Crystal; Space group; System; Method; Energy of formation [eV/atom]; measured
FrLiMgI4; P4/nbm; -; r2SCAN; -1.4; -
Pb3CdO4Br2; I-4m2; -; r2SCAN+rVV10; -1.1; -
CsTaB2O6; Cm; -; r2SCAN+rVV10; -2.8; -
LaIrSiP; P4/nmm; -; r2SCAN; -0.8; -
SrBiO2I; C2/m; -; r2SCAN+rVV10; -2.0; -
ThRu3Si2; P6/mmm; -; r2SCAN; -0.8; -
Tl2PdBr6; Fm-3m; -; r2SCAN+rVV10; -0.7; -
NaBaNbS4; I-4; -; r2SCANh; -1.6; -
OsReO6; Fm-3m; -; r2SCAN; -1.4; -
Ag7V2O2Cl9; Immm; -; r2SCAN+U+rVV10; -1.0; -
Na3Hg; Fm-3m; -; r2SCAN; -0.1; Na3Hg (phase not stated): formation enthalpy = -11.1 kcal/mol
Tl2Ta4O11; R32; no spin; PBE; -2.5; -
RbSbSiS4; P21; -; PBE; -0.8; -
scheelite ThGeO4; -; -; r2SCAN; -3.0; -
MgZr2In4Sn; I4/mmm; -; r2SCAN; -0.3; -
SrCaPb; Pnma; -; r2SCAN+rVV10; -0.8; -
Sn2C3Cl4; P-3m1; -; r2SCAN+rVV10; -0.7; -
KLiBeF4; P63; -; r2SCAN+rVV10; -3.4; -
Ba2Mn2Sn3Sb2; P4mm; -; r2SCAN; -0.6; -
Cs2TiF6; P-3m1; -; HSE06; -3.4; -
BeI2; P42/nmc; -; r2SCAN+U+rVV10; -0.6; BeI2 (phase not stated): formation enthalpy = -192.5 kJ/mol, or -0.665 eV/atom (298.15 K)
CrB-type ZrNi; -; -; r2SCAN; -0.5; formation enthalpy = -101 kJ/mol, or -0.523 eV per atom (give or take 0.016, by direct synthesis calorimetry)
RbCr3O6; C2/m; -; r2SCAN; -2.2; -
AgTe2; P-421m; -; r2SCAN; 0.0; -